{"formula": "rocksalt CeTe", "experiment": "ordered moment 0.2 μB (NaCl structure, for Ce)", "xc": "PBE", "average DOS within approximately ±0.2 eV of the Fermi level [states/eV per atom]": 3.877, "average v_F [10⁵ m/s]": 0.971, "spin polarisation of the electronic states near the Fermi level [%]": 75.92, "highest spin moment of any atom [μB]": 0.776}
{"formula": "Ti₂CdSi", "sg": "Pmmm", "case": "+5.4% shear deformation between [010] and [100]", "xc": "PBE", "average DOS within approximately ±0.2 eV of the Fermi level [states/eV per atom]": 0.906, "average v_F [10⁵ m/s]": 2.396, "strain-induced change in total energy [meV atom⁻¹]": 11.38, "τ [GPa]": 4.024}
{"formula": "SnSeTe", "case": "ultrathin sheet", "xc": "PBE", "average DOS within approximately ±0.2 eV of the Fermi level [states/eV per atom]": 0.724}
{"formula": "NbCo2Ni", "sg": "Pmm2", "xc": "PBEsol", "average DOS within approximately ±0.2 eV of the Fermi level [states/eV per atom]": 0.922, "average v_F [10⁵ m/s]": 2.766, "spin polarisation of the electronic states near the Fermi level [%]": -37.20, "highest spin moment of any atom [μB]": 1.427}
{"formula": "ordered Zr₀.₅Ti₀.₅Si", "sg": "Pmc2₁", "case": "+1% axial strain in the [100] direction", "xc": "LDA", "average DOS within approximately ±0.2 eV of the Fermi level [states/eV per atom]": 0.290, "strain-induced change in total energy [meV atom⁻¹]": 0.929, "uniaxial stress (+ tensile, − compressive) [GPa]": 2.086}
{"formula": "LaNi₂Ge₂", "sg": "I4/mmm", "xc": "PBE", "average DOS within approximately ±0.2 eV of the Fermi level [states/eV per atom]": 0.802, "direction-averaged Drude plasma frequency [eV]": 4.449, "free-carrier plasma energy in the ab plane [eV]": 4.053, "Drude ħω_p (c-axis component) [eV]": 5.151, "direction-averaged ρλ [10⁻¹⁶ Ω m²]": 11.76, "resistivity–mean free path product in the basal plane [10⁻¹⁶ Ω m²]": 13.15}
{"formula": "LaCu₅", "sg": "P6/mmm", "case": "in the LaPd₅ lattice", "xc": "PBEsol", "remark": "doubtful", "average DOS within approximately ±0.2 eV of the Fermi level [states/eV per atom]": 0.629}
{"formula": "ordered In₀.₅Sc₀.₅N", "sg": "P4/mmm", "case": "in the YScN₂ lattice", "xc": "PBEsol", "remark": "doubtful", "average DOS within approximately ±0.2 eV of the Fermi level [states/eV per atom]": 0.011}
{"formula": "VSe₂", "sg": "P3̄m1", "xc": "MS2", "average DOS within approximately ±0.2 eV of the Fermi level [states/eV per atom]": 0.419, "average v_F [10⁵ m/s]": 3.061, "spin polarisation of the electronic states near the Fermi level [%]": 33.12}
{"formula": "RuCo2Cu", "sg": "Cm", "case": "-3% biaxial strain in the (100) plane", "xc": "LDA", "average DOS within approximately ±0.2 eV of the Fermi level [states/eV per atom]": 1.432, "average v_F [10⁵ m/s]": 2.225, "spin polarisation of the electronic states near the Fermi level [%]": -13.91, "highest spin moment of any atom [μB]": 1.319}
{"formula": "Ni₃ZnSi", "sg": "Pm3̄m", "xc": "PBE", "average DOS within approximately ±0.2 eV of the Fermi level [states/eV per atom]": 0.600}
{"formula": "face-centered cubic Au", "experiment": "shear modulus 27 GPa, Young's modulus 78 GPa (fcc), C11 192.5 GPa (single crystal), C12 163 GPa (single crystal, 300 K)", "xc": "RPBE", "average DOS within approximately ±0.2 eV of the Fermi level [states/eV per atom]": 0.295, "average v_F [10⁵ m/s]": 13.27, "shear modulus (VRH average) [GPa]": 16.30, "VRH Young's modulus [GPa]": 46.81, "elastic stiffness c11 [GPa]": 135.0, "elastic stiffness c12 [GPa]": 115.2}